Calculated properties

Compound, Symmetry, Case, observed, Theory, Result
Zn3Pd3ScMg5, "Imm2, #44", -, -, GGA-PBEsol, lattice constant a 4.546 Å; lattice constant b 13.59 Å; lattice constant c 6.410 Å; density 5.718 g/cm³; mean distance to the nearest neighbour 2.749 Å
Ga2CdHf, "P4/mmm, #123", -, -, r²SCAN, lattice constant a 4.239 Å; lattice constant c 3.991 Å; density 9.965 g/cm³; mean distance to the nearest neighbour 2.911 Å
Zn5Se4Te, "I-4m2, #119", -, -, HSE06, lattice constant a 4.100 Å; lattice constant c 28.88 Å; density 5.270 g/cm³; mean distance to the nearest neighbour 2.495 Å; shortest distance from Te to its first shell of neighbours 2.615 Å; longest distance from Te to its first shell of neighbours 2.615 Å
NiCu2Y6Mg3, "Cmmm, #65", -, -, r²SCAN, lattice constant a 4.921 Å; lattice constant b 14.75 Å; lattice constant c 7.975 Å; density 4.544 g/cm³; mean distance to the nearest neighbour 3.046 Å; shortest distance from Ni to its first shell of neighbours 2.926 Å
2H-copper aluminum oxide, "P63/mmc, #194", -, "a = 2.858, c = 11.293 Å (diffraction); CuAlO2 (rhombohedral, R-3m): density 5.104 g/cm³ (X-ray)", HSE06, lattice constant a 2.855 Å; lattice constant c 11.29 Å; density 5.108 g/cm³; mean distance to the nearest neighbour 1.873 Å; shortest distance from O to its first shell of neighbours 1.861 Å; longest distance from O to its first shell of neighbours 1.908 Å
cesium auride, "Fm-3m, #225", -, "CsAu (CsCl type, Pm-3m): density 7.065 g/cm³", HSE06, lattice constant a 7.443 Å; density 5.313 g/cm³; mean distance to the nearest neighbour 3.722 Å
TaY3O7, "Cmcm, #63", -, -, r²SCAN, lattice constant a 7.405 Å; lattice constant b 10.49 Å; lattice constant c 7.466 Å; density 6.411 g/cm³; mean distance to the nearest neighbour 2.090 Å
Cd4SSe3, "Pm, #6", -, -, r²SCAN, lattice constant a 6.999 Å; lattice constant b 4.294 Å; lattice constant c 7.441 Å; density 5.336 g/cm³; mean distance to the nearest neighbour 2.601 Å; β of the conventional cell 90.02 °
Al6WNbTi4, "C2/m, #12", -, -, r²SCAN, lattice constant a 7.901 Å; lattice constant b 8.195 Å; lattice constant c 6.215 Å; density 5.484 g/cm³; mean distance to the nearest neighbour 2.767 Å; β of the conventional cell 108.5 °
yavapaiite-type HfBaP2O8, -, uniaxial strain ∥ [001]: +0.75%, -, r²SCAN, lattice constant a 8.531 Å; lattice constant b 5.303 Å; lattice constant c 7.950 Å; density 4.679 g/cm³; mean distance to the nearest neighbour 1.681 Å; shortest distance from P to its first shell of neighbours 1.512 Å
SnHgCl6, "R-3, #148", -, -, r²SCAN, lattice constant a 6.362 Å; lattice constant c 17.50 Å; density 4.319 g/cm³; mean distance to the nearest neighbour 2.490 Å
Co3Ni, Pm-3m, at 1.5 GPa, -, r²SCAN, lattice constant a 3.490 Å; density 9.199 g/cm³; mean distance to the nearest neighbour 2.468 Å; shortest distance from Co to its first shell of neighbours 2.468 Å; longest distance from Co to its first shell of neighbours 2.468 Å; change in volume -0.661 %